Calculated properties

DFT (LDA) gives Li3Ga (Fm-3m) (fixed Li3Ag cell) (remark: without LO-TO splitting) a highest Γ-point phonon frequency of 391 cm-1.
DFT-r2SCAN predicts that BaPbSn2O6 (Amm2) (-1% isotropic strain within the (001) plane) (remark: without LO-TO splitting) has a highest Γ-point phonon frequency of 736 cm-1.
PET-MAD-S 1.6+D3(BJ) (machine-learned potential) gives Li5NCl2 (R-3m) (remark: without LO-TO splitting) a highest Γ-point phonon frequency of 712 cm-1.
rigid-ion Morse (force field) gives BaSrTiSnO6 (Pmmm) (remark: without LO-TO splitting) a highest Γ-point phonon frequency of 751 cm-1.
DFT-PBE predicts that ZrVN2 (P-6m2) (remark: without LO-TO splitting) has a highest Γ-point phonon frequency of 628 cm-1.
PET-OMat-S (machine-learned potential) predicts that HgZnSTe (R3m) (remark: without LO-TO splitting) has a highest Γ-point phonon frequency of 286 cm-1.
PBE+D3(BJ) predicts that beta-InSe (P63/mmc) (+1.5% biaxial strain in the (0001) plane, other dimensions held) (remark: without LO-TO splitting) has a highest Γ-point phonon frequency of 217 cm-1. Measurements on unstrained InSe (P63/mmc) find a highest zone-centre phonon of 226.7 cm⁻¹ (single crystal, Raman).
PET-OMat-S (machine-learned potential) predicts that GaCrP (P-62m) (remark: without LO-TO splitting) has a highest Γ-point phonon frequency of 369 cm-1.
DFT (LDA) gives Ba2ZrS4 (I4/mmm) (remark: without LO-TO splitting) a highest Γ-point phonon frequency of 390 cm-1.
WC gives Al2AsSb (P-4m2) (remark: without LO-TO splitting) a highest Γ-point phonon frequency of 356 cm-1.
PET-OMAD-S (machine-learned potential) predicts that zinc blende gallium phosphide (F-43m) (remark: without LO-TO splitting) has a highest Γ-point phonon frequency of 347 cm-1. Experimentally, it has a highest zone-centre phonon of 366 cm⁻¹ (300 K, infrared reflectivity).
PET-OMat-S (machine-learned potential) gives Pd2Ni2GeSi (P-6m2) (remark: without LO-TO splitting) a highest Γ-point phonon frequency of 308 cm-1.
PET-OMat-S (machine-learned potential) gives NaGaSe2 (I4/mcm) (remark: without LO-TO splitting) a highest Γ-point phonon frequency of 267 cm-1.
PET-OMat-S (machine-learned potential) predicts that Mn3Ru3Ge2 (Amm2) (remark: without LO-TO splitting) has a highest Γ-point phonon frequency of 272 cm-1.
MACE-MPA-0+D3(BJ) (machine-learned potential) predicts that LaLuAl2O6 (P-3m1) (remark: without LO-TO splitting) has a highest Γ-point phonon frequency of 843 cm-1.
optB88-vdW gives Ba2HfO4 (I4/mmm) (pressurized to 12 GPa) (remark: without LO-TO splitting) a highest Γ-point phonon frequency of 632 cm-1.
MACE-MPA-0 (machine-learned potential) gives CrCo2NiB4 (Pm) (remark: without LO-TO splitting) a highest Γ-point phonon frequency of 700 cm-1.
MACE-MPA-0 (machine-learned potential) predicts that SnZnO2 (R3m) (remark: without LO-TO splitting) has a highest Γ-point phonon frequency of 516 cm-1.
DFT-PBEsol predicts that a sheet of WMoS2Se2 (remark: without LO-TO splitting) has a highest Γ-point phonon frequency of 411 cm-1.
DFT-PBE predicts that chalcopyrite lithium gallium telluride (remark: without LO-TO splitting) has a highest Γ-point phonon frequency of 304 cm-1. When it is measured, the highest zone-centre phonon is 340 cm⁻¹ (Raman and infrared spectra).
SevenNet-l3i5 (machine-learned potential) predicts that Ta2Mo3C5 (P-6m2) (remark: without LO-TO splitting) has a highest Γ-point phonon frequency of 692 cm-1.
rev-vdW-DF2 gives Ga2AsBr (R3m) (remark: without LO-TO splitting) a highest Γ-point phonon frequency of 267 cm-1.
PET-MAD-S 1.6 (machine-learned potential) predicts that an ultrathin sheet of TaSe2 (tantalum diselenide) (uniaxial ΔL/L_0 = -1% along the in-plane direction orthogonal to a shortest lattice vector) (remark: without LO-TO splitting) has a highest Γ-point phonon frequency of 262 cm-1.
PET-OMAD-S (machine-learned potential) gives Li2TaNbO6 (P4/m) (remark: without LO-TO splitting) a highest Γ-point phonon frequency of 866 cm-1.